| Formula | Space group | System | Method | Remark | Result | observed |
|---|---|---|---|---|---|---|
| Mn1 Zn1 | Pm-3m, no. 221 | Ni substitutional on Mn (Ni_Mn), 25% Ni | PBEsol | - | lattice parameter a 2.914 Å; average distance from the dopant site to its 8 nearest neighbors 2.523 Å; volume change per atom -2.288 % | - |
| Bi1 Na1 S2 | Fdd2, no. 43 | - | PET-MAD-S 1.6+D3(BJ) (machine-learned potential) | - | formation energy per atom -0.96 eV per atom | - |
| ordered TiSi0.5Sn0.5 | Pmn2_1, no. 31 | - | PBE | - | calculated band gap 0.00 eV | - |
| KNa5Au2O2 | I4/mmm | - | r2SCAN | doubtful | hole conductivity effective mass (directional harmonic mean) 1.456 mₑ | - |
| ordered NiGe0.5Si0.5(100) | P2_1, no. 4 | 13.8 Å film | PBEsol | - | surface energy σ 0.76 J/m² | - |
| ordered In0.5Al0.5N(110) | I-42d, no. 122 | 5.0 Å film | PBE0@PBE | - | calculated minimum direct band gap 2.481 eV | In0.5Al0.5N (alloy, wurtzite, P63mc): optical gap 2.56 eV (film, sputtered on sapphire, degenerate n-type 10^20-10^21 cm-3, Burstein-Moss shifted) |
| wurtzite GaP(10-10) | - | 6.7 Å film | PBE | - | calculated band gap 1.56 eV | GaP (P63mc): band gap 2.19 eV (nanostructure, film, 10 K, photoluminescence excitation) |
| B1 C2 P1 | P222_1, no. 17 | - | PBEsol | - | hole conductivity effective mass (directional harmonic mean) 0.286 mₑ; VRH shear modulus G 264.6 GPa; E_Hill 594.5 GPa | - |
| S1 Sn1 | Pnma, no. 62 | - | HSE06@PBE | - | calculated band gap 1.05 eV | band gap 1.06 eV (single crystal, 300 K, indirect, XPS and IPES) |
| Au3 Cu1 Sn4(100) | C2/m, no. 12 | 10.8 Å film | PBEsol | doubtful | N(E) within ~0.2 eV of EF 0.479 states/eV per atom | - |
| I1 P1 Zn2 | - | sheet | PBE+D3 | doubtful | electron affinity (EA) 2.93 eV | - |
| H2 Ni1 O2 | P-3m1, no. 164 | sheet, 2 layers | r²SCAN+rVV10 | - | magnetic moment per atom 0.40 Bohr magnetons per atom | - |
| ordered AlAs0.5P0.5(11-20) | P3m1, no. 156 | 5.9 Å film | HSE06@PBE | - | calculated band gap 1.80 eV | - |
| C5 Ta4 Zr1 | C2/m, no. 12 | Mo substitutional on Ta (Mo_Ta) (site 2 of 2), 1 in 12 | PBEsol | - | N(E) within ~0.4 eV of EF 0.295 states/eV per atom | - |
| Cu1 La1 O1 Se1(100) | P4/nmm, no. 129 | 8.0 Å film | PBE | - | ionisation energy 3.58 eV | - |
| TaP | P-6m2 | (11-20) surface, 8.3 Å film | MACE-MPA-0 (machine-learned potential) | - | surface energy σ 2.03 J/m² | - |